## Co4Ni3Pt3Cu2 in I4/mmm
DFT-LDA results
calculated VBM–CBM gap: 0.00 eV

## Zn2PbO4 in Fd-3m, using the Ni2PbO4 cell parameters
HSE results
calculated VBM–CBM gap: 1.19 eV

## Ga3PAs2 in Imm2
r²SCAN0 results
calculated VBM–CBM gap: 2.64 eV

## ZrAs2O6F2 in P-3m1, pressurized to 6 GPa
TASK results
calculated VBM–CBM gap: 5.35 eV

## LiIrSe2 in R-3m, on the lattice of LiIrS2
DSH results
calculated VBM–CBM gap: 1.52 eV

## wurtzite InP in P63mc, +1.5% uniaxial strain along [1-100], other dimensions held
WC results
calculated VBM–CBM gap: 0.51 eV
experiment: InP (P63mc): band gap 1.42 eV (nanostructure, 300 K, photoluminescence)

## BaAl2Se2Te2 in Cccm, -2% uniaxial strain along [100]
rev-vdW-DF2 results
calculated VBM–CBM gap: 2.07 eV

## HfGa2Al3 in P-4m2
GGA-PBEsol results
calculated VBM–CBM gap: 0.00 eV